First-principles data

Formula & Space group & Case & Method & Remark & Result & expt. \\
\hline
LiInS2 & P3m1 & - & GGA-PBEsol & - & effective mass of electrons 0.17 m_e & - \\
Ba5Bi3 & P63/mcm & - & revPBE+D3(BJ) & doubtful: it includes the strain energy of another functional's geometry & ΔH_f -0.91 eV atom⁻¹ & - \\
CsRbMg2Br6 & P-6m2, No. 187 & - & GGA-PBE & - & effective mass of electrons 0.32 m_e & - \\
BaSrNb2O6 & P4/mmm, No. 123 & - & SevenNet-l3i5 (machine-learned potential) & - & single-crystal elastic constant C44 53.10 GPa; Poisson's ratio from the Hill-averaged bulk and shear moduli 0.311; aggregate compressional wave velocity V_P 6.644 km/s; polycrystalline transverse sound velocity 3.479 km/s; θ_D^el 480.5 K & - \\
Ge2As2STe4 & Cm & - & GGA-PBEsol & doubtful: the gap is so narrow that the bands may be crossed or inverted & calculated band gap 0.14 eV & - \\
HCdOBr & P63mc & - & GW (G₀W₀@PBE) & - & calculated minimum direct band gap 3.252 eV & - \\
Ni4AuCuSn2 & R-3m, No. 166 & under biaxial strain of -3.6% in the (10-10) plane & GGA-PBE & - & lattice parameter a 4.481 Å; c lattice constant 20.57 Å; D_calc 10.88 g/cc; mean NN distance 2.520 Å; shortest Au nearest-neighbour distance 2.616 Å; maximum distance from Au to its first-shell neighbors 3.305 Å & - \\
PtNi6 & C2/m, No. 12 & NM calculation & GGA-PBEsol & - & lattice parameter a 10.63 Å; unit cell dimension b 2.564 Å; c lattice constant 6.091 Å; D_calc 11.71 g/cc; mean NN distance 2.441 Å & - \\
In2GaAlO6 & P-6m2, No. 187 & - & PBEsol+D3(BJ) & - & effective mass of electrons 0.22 m_e & - \\
ScAlAs2 & P3m1 & - & HSE & - & calculated minimum direct band gap 2.432 eV & - \\
hexagonal diamond Si & P63/mmc & +1.6% uniaxial strain along [0001] & DFT-LDA & - & lowest zone-centre optic mode frequency (negative when imaginary) 101.9 1/cm & - \\
InAl2N3 & P3m1 & -3% biaxial strain in the (0001) plane & WC & - & calculated band gap 0.97 eV & - \\
NbWS2Se2 & P3m1 & -1.6% biaxial strain in the (0001) plane & GFN1-xTB (tight binding) & - & density of states within about 0.2 eV of the Fermi energy 0.749 states/eV per atom; ΔE vs. the undeformed cell 4.702 meV per atom; mean biaxial stress (tension positive) -2.754 GPa & - \\
RhPtO4 & Cmmm, No. 65 & uniaxial strain ε = -1.5% along [010] & DFT-LDA & doubtful: the average over energy may be far from the value at the Fermi level itself, and can even change the other way & density of states within about 0.2 eV of the Fermi energy 0.672 states/eV per atom & - \\
Al4AsPSe3 & P-6m2 & - & MACE-MPA-0 (machine-learned potential) & - & ΔH_f -0.23 eV atom⁻¹ & - \\
magnesium chromate (MgCrO4) & Cmcm, No. 63 & uniaxial strain ε = +2% along [001] & GGA-PBEsol & - & volume 12.2 Å3/atom & unstrained MgCrO4 (Cmcm): volume = 11.78 Å³/atom (diffraction) \\
La2YAlO6 & Amm2, No. 38 & - & GGA-PBE & doubtful: it includes the strain energy of another functional's geometry & ΔH_f -3.27 eV atom⁻¹ & - \\
Na4H3F & P4/mmm & +2.25% shear strain between [110] and [001] & GGA-PBEsol & - & calculated minimum direct band gap 4.555 eV & - \\
HfMn & P-6m2, No. 187 & - & GGA-PBE & - & lattice parameter a 3.050 Å; c lattice constant 4.442 Å; D_calc 10.83 g/cc; mean NN distance 2.835 Å & - \\
zinc-blende boron phosphide & F-43m, No. 216 & uniaxial strain ε = -0.5% along [111] & PBE+D3(BJ) & without LO-TO splitting & top zone-centre optical mode 828 1/cm & unstrained BP (zinc blende, F-43m): highest zone-centre phonon = 794 cm⁻¹ (300 K, Raman scattering) \\
h-BN & P63/mmc & +1% uniaxial strain along [1-100] & PBE0 & - & calculated minimum direct band gap 5.519 eV & BN (hexagonal (layered), P63/mmc): smallest direct gap = 6.42 eV (film, 300 K, photocurrent excitation spectroscopy) \\
Ti2Nb3CrN6 & P3m1, No. 156 & uniaxial strain ε = -2% along [11-20] & GGA-PBEsol & - & calculated band gap 0.00 eV & - \\
silver gallium telluride (AgGaTe2) & R3m, No. 160 & - & DFT-LDA & - & density of states within about 0.2 eV of the Fermi energy 0.585 states/eV per atom; Fermi-surface average of v_F 6.275 10⁵ m/s & - \\
BaCaAsI & Pmm2 & - & GGA-PBEsol & doubtful & harmonic mean of the directional hole effective masses 1.153 m_e & - \\
TiVO4 & I-4m2, No. 119 & - & DFT-LDA & - & net magnetic moment μ 0.15 Bohr magnetons per atom & - \\
Ge2MoCrTe6 & - & sheet, strained +1% along both in-plane axes & GGA-PBE & - & mean NN distance 2.636 Å; thickness excluding van der Waals radii 3.453 Å; shortest Ge nearest-neighbour distance 2.417 Å; maximum distance from Ge to its first-shell neighbors 2.646 Å & - \\
Hf3TiO8 & I-42m, No. 121 & external pressure of 16 GPa & revTPSS & - & calculated band gap 3.60 eV & - \\
TaNbSe5 & Pm, No. 6 & - & RPBE & - & density of states within about 0.2 eV of the Fermi energy 0.590 states/eV per atom & - \\
rock-salt indium antimonide & Fm-3m, No. 225 & +1.5% equibiaxial strain in (001), other strain components zero & DFT-LDA & - & density of states within about 0.2 eV of the Fermi energy 0.610 states/eV per atom; Fermi-surface average of v_F 10.27 10⁵ m/s; ΔE vs. the undeformed cell 4.306 meV per atom; mean biaxial stress (tension positive) 2.072 GPa & - \\
CaOsO2Se & P4/mmm & at 3 GPa & DFT-LDA & - & density of states within about 0.2 eV of the Fermi energy 0.399 states/eV per atom & - \\
demicheleite-(Cl) (bismuth sulfochloride) & - & under biaxial strain of -0.5% in the (001) plane & r²SCAN+D3(BJ) & - & lattice parameter a 7.770 Å; unit cell dimension b 3.968 Å; c lattice constant 10.01 Å; D_calc 5.954 g/cc; mean NN distance 2.714 Å; shortest Cl nearest-neighbour distance 2.910 Å & BiSCl (Pnma): a = 7.75, b = 3.994, c = 9.976 Å (powder X-ray diffraction, on the paper's own axes); unstrained BiSCl (Pnma): density = 6.04 g/cm³ (298 K, X-ray) \\
β-brass (CuZn) & Pm-3m, No. 221 & - & r²SCAN & - & density of states within about 0.2 eV of the Fermi energy 0.234 states/eV per atom; Fermi-surface average of v_F 14.10 10⁵ m/s & - \\